crystal, symmetry, case, method, remark, enthalpy of formation [eV per atom], expt.
NbMoRu2Co4, Cmmm, -, r2SCAN meta-GGA, doubtful: it includes the strain energy of another functional's geometry, 0.04, -
V9W4, R-3m, -, HSE06 hybrid DFT, doubtful: it includes the strain energy of another functional's geometry, -0.06, -
TaWCo3, Cc, -, GAM, doubtful: it includes the strain energy of another functional's geometry, 0.20, -
CdSnSTe, P1, -, PET-OMat-S (machine-learned potential), -, -0.35, -
MnNi2Al4, R-3m, -, BEEF-vdW, doubtful: it includes the strain energy of another functional's geometry, -0.48, -
Ir3RhAl4, P2/m, -, DFT (PBEsol), -, -0.80, -
Ta2MoS5Se, Cm, -, rVV10, -, -1.02, -
Sn4S3Te, Amm2, -, DFT (PBEsol), -, -0.38, -
Pb4Zn3Se7, R3m, -, PET-OMat-S (machine-learned potential), -, -0.47, -
CoPd7, Fm-3m, -, PET-OMat-S (machine-learned potential), -, 0.02, -
Ca4BiS2Cl, I4/mmm, -, PET-OMAD-S (machine-learned potential), -, -1.75, -
LuCuO3, Pbcm, -, LAK, doubtful: it includes the strain energy of another functional's geometry, -2.36, -
Cu2ZnSnS4, Ama2, -, DFT-LDA, doubtful: it includes the strain energy of another functional's geometry, -0.48, Cu2ZnSnS4 (I-4): formation enthalpy -0.6058 eV/atom
K2LiSb, Cmcm, -, optB86b-vdW, -, -0.52, -
Ru3CuPtNi7, Pmmm, -, PET-OMat-S (machine-learned potential), -, 0.16, -
Zr2CoAs2, P63/mmc, -, SevenNet-l3i5 (machine-learned potential), -, -0.95, -
Mg3HgTi4N8, P1, -, vdW-DF2, doubtful: it includes the strain energy of another functional's geometry, -1.18, -
In2AlAs3, P-3m1, -, DFT (PBEsol), -, -0.11, -
MgHg2ZnTe4, R3m, -, HSE06 hybrid DFT, -, -0.53, -
TaMnRh6, P4/mmm, -, DFT (PBEsol), -, -0.35, -
ZnIn2GeO6, P-6m2, -, DFT-LDA, -, -1.68, -
ThSi2-type BaGe2, -, -, DFT (PBEsol), -, -0.57, -
Ni3Al, Cmmm, -, MS-B86bl, doubtful: it includes the strain energy of another functional's geometry, -0.37, "Ni3Al (Pm-3m): formation enthalpy -153 kJ/mol, or -0.397 eV/atom (298 K, Knudsen effusion mass spectrometry)"
NbRh2Fe, P4/mmm, -, DFT (PBEsol), -, -0.20, -
Sr2MgS3, P-3m1, -, DFT-LDA, -, -2.02, -
Ag4AlGaB2S8, C2, -, HSE06 hybrid DFT, -, -0.54, -
Mn2Co3Sn, P-3m1, -, DFT (PBEsol), -, -0.07, -
PdAuAl2, C2/m, -, r2SCAN meta-GGA, -, -0.60, -
Cs2NaNbOCl5, I4mm, -, DFT (PBEsol), -, -1.91, -
Al2STe2, Imm2, -, PET-OMAD-S (machine-learned potential), -, -0.57, -
Hf2ZrW3N6, P-62m, -, HSE06 hybrid DFT, doubtful: it includes the strain energy of another functional's geometry, -0.96, -
TaNbV2O6, R3, FM ordering, rMS-RPBEl, doubtful: it includes the strain energy of another functional's geometry, -2.16, -